Calculated properties

1. triclinic PbBa2O3 (space group P-1, no. 2): hybrid DFT (HSE06) atomic volume 22.8 Å3/atom
2. monoclinic PdSrLi3 (space group P21/m, no. 11): DFT (r2SCAN) atomic volume 23.4 Å3/atom
3. NiCuAl (space group P-3m1): DFT (r2SCAN) atomic volume 11.8 Å3/atom
4. A-type La2O3: DFT (r2SCAN) atomic volume 16.4 Å3/atom; vs experimental value: La2O3 (Ia-3): volume 18.62 Å³/atom (diffraction)
5. tetragonal Co2LaGe2 (space group I4/mmm, no. 139): DFT (r2SCAN) atomic volume 17.3 Å3/atom
6. cubic Gd2CaO4 (space group Fd-3m, no. 227): DFT (r2SCAN) atomic volume 16.5 Å3/atom
7. tetragonal CuBiOS (space group P4/nmm, no. 129): DFT (r2SCAN) atomic volume 16.1 Å3/atom
8. orthorhombic CuPtY (space group Cmcm, no. 63): DFT (r2SCAN) atomic volume 18.6 Å3/atom
9. spinel Cr2MnS4 (space group Fd-3m, no. 227): DFT (r2SCAN) atomic volume 18.4 Å3/atom; vs experimental value: volume 18.45 Å³/atom (diffraction)
10. tetragonal SnOsTh2 (space group P4/mmm, no. 123): r2SCAN+rVV10 atomic volume 25.0 Å3/atom
11. rhombohedral Y2CaO (space group R-3m, no. 166): DFT (r2SCAN) atomic volume 24.7 Å3/atom
12. orthorhombic Sr5B3O9I (space group C2221, no. 20): PBE0 atomic volume 15.5 Å3/atom